Q: What does DFT-PBE give for Ga2ScBAs4 (Pm, No. 6)?
A: The calculated minimum vertical band gap is 0.311 eV.

When unstrained SiC (cubic, F-43m) is measured, the smallest direct gap is 6.0 eV (300 K).
Q: What does GFN1-xTB (tight binding) give for 10H-carborundum (P3m1, No. 156) (+1% strain applied along the [1-100] axis)?
A: The calculated minimum vertical band gap is 2.972 eV.

Q: What does HSEsol give for alpha-germanium?
A: The calculated minimum vertical band gap is 0.292 eV.

Q: What does HSE06@PBE give for ordered Ga0.5Al0.5N (P3m1, No. 156) (+3% (0001) biaxial strain, out-of-plane dimension fixed)?
A: The calculated minimum vertical band gap is 3.338 eV.

In experiments on unstrained TlBr (Pm-3m), the smallest direct gap is 3.02 eV.
Q: What does HSE06@PBE give for NaCl-type thallium monobromide (+2.4% strain applied along the [001] axis)?
A: The calculated minimum vertical band gap is 2.574 eV.

Q: What does PBE0@PBE give for AlGa3P3As (Amm2, No. 38)?
A: The calculated minimum vertical band gap is 2.734 eV.

Q: What does r2SCAN+D3(BJ) give for butter of arsenic (P212121, No. 19) (-3% strain applied along the [001] axis)?
A: The calculated minimum vertical band gap is 4.508 eV.

Q: What does HSE06@PBE give for MgSn5O6 (P4mm, No. 99)?
A: The calculated minimum vertical band gap is 1.987 eV.

Q: What does PBE0@PBE give for Zn3Cd3S5Se (Cm, No. 8) (under biaxial strain of +0.5% in the (001) plane)?
A: The calculated minimum vertical band gap is 3.064 eV.

Task: estimate the PBE0 result for ScIn3N4 (Pm-3m) (-2.4% uniaxial strain along [111]).
Answer: calculated minimum vertical band gap 2.229 eV

Q: What does HSE06@PBE give for a 2D slab of AgP2BiSe6 (under an in-plane biaxial strain of -1.5%)?
A: The calculated minimum vertical band gap is 2.553 eV.

Measurements on unstrained Zr0.5Ti0.5O2 (alloy, Pbcn) find a band gap of 3.65 eV (diffuse reflectance at room temperature).
Q: What does HSE03 give for ordered Zr0.5Ti0.5O2 (C2/m, No. 12) (+1.5% (010) biaxial strain, out-of-plane dimension fixed)?
A: The calculated minimum vertical band gap is 4.844 eV.

Q: What does HSE06@PBE give for Pb2AlBiO6 (Fm-3m) (at 8 GPa)?
A: The calculated minimum vertical band gap is 2.219 eV.

Task: estimate the DFT-r2SCAN result for AsInS2Te (Imm2, No. 44) (in the unit cell of ScInS2Te).
Answer: calculated minimum vertical band gap 0.757 eV

In experiments on unstrained CdS (P63mc), the band gap is 2.42 eV (bulk).
Task: estimate the HSEsol result for cadmium monosulfide (P63mc, No. 186) (in the unit cell of CdSe).
Answer: calculated minimum vertical band gap 1.642 eV

Q: What does GW (G0W0@PBE) give for HfTi3O8 (P-42m)?
A: The calculated minimum vertical band gap is 4.095 eV.